| compound | space group | case | theory | remark | calculated energy band gap [eV] | experiment |
|---|---|---|---|---|---|---|
| BaCaBiBr | R3̄m | uniaxial strain ∥ [11̄00]: -4.5% | DFT-PBEsol | - | 1.7 | - |
| BaSnO₃ (barium stannate) | R3̄ | pressure: 15 GPa | DFT-r2SCAN | - | 3.8 | BaSnO3 (cubic perovskite, Pm-3m): band gap = 2.99 eV (single crystal, 298 K, indirect, melt-grown, undoped, optical absorption) |
| Zr₆GaSi | P6̄m2 | - | mTASK | - | 0.0 | - |
| K₂NaGeOF₅ | I4mm | ε_biax = +2.25% in the (110) plane | DFT-HSE06 | - | 5.3 | - |
| CdZnTe₂ | Pm | - | TPSSh | - | 1.6 | - |
| Y4PAsSb2 | P2/m | - | DFT-HSE06 | - | 0.0 | - |
| Pt₃Al | Pm3̄m | ε_biax = +1.6% in the (110) plane | LAK | - | 0.0 | - |
| Cd₃SSe₂ | P3m1 | - | DFT-r2SCAN | - | 1.1 | - |
| Zr₃Nb₂Se₁₀ | C2/m | - | HSE06+D3(BJ) | - | 0.0 | - |
| Tl₂SiS₃ | C2/m | - | HSE12s | - | 2.7 | Tl2SiS3 (P-1): band gap = 2.6 eV |
| CuZn2P2O8 | P-1 | -3.6% biaxial strain in the (100) plane, other dimensions held | DFT-PBEsol | - | 0.7 | - |
| Pb₃CdSSe₃ | Imm2 | uniaxial strain ∥ [100]: +2% | DFT-HSE06 | - | 1.4 | - |
| NpAlGa | P6/mmm | (0001) plane strained biaxially by +3.6%, remaining dimensions unchanged | TM | doubtful | 0.0 | - |
| Pd₅NiGe₄ | Pm | uniaxial strain ∥ [100]: +0.75% | DFT-HSE06 | - | 0.0 | - |
| Sc₂AlBN₄ | Pm | - | DFT-PBEsol | - | 2.0 | - |
| ScGe₂BiSe₅ | R3m | - | DFT-HSE06 | - | 0.4 | - |
| pre-perovskite lead titanate | - | - | TPSS | - | 2.3 | - |
| C4H9NO4Se | Pc | at 1 GPa | EV93 | - | 3.9 | - |
| W₃Se₂Te₄ | P6̄m2 | ε_biax = -1% in the (0001) plane | DFT (LDA) | - | 0.5 | - |
| SrCu₆F₈ | R3̄ | (0001) plane strained biaxially by +2.25%, remaining dimensions unchanged | GW (G0W0 from PBEsol) | - | 1.3 | - |
| LaF₃ (lanthanum fluoride) | P6₃/mmc | uniaxial strain ∥ [0001]: +2% | PBEsol+D3 | - | 6.1 | unstrained LaF3 (P-3c1): band gap = 11.2 eV (at an unstated temperature) |
| MgTi₃Ru₄ | R3̄m | ε_biax = +2% in the (0001) plane | WC | - | 0.0 | - |
| CsScTe₂ | P6₃/mmc | - | DFT-PBEsol | - | 0.7 | - |
| MnNi7 | Fm-3m | at 8 GPa | OFR2 | - | 0.0 | - |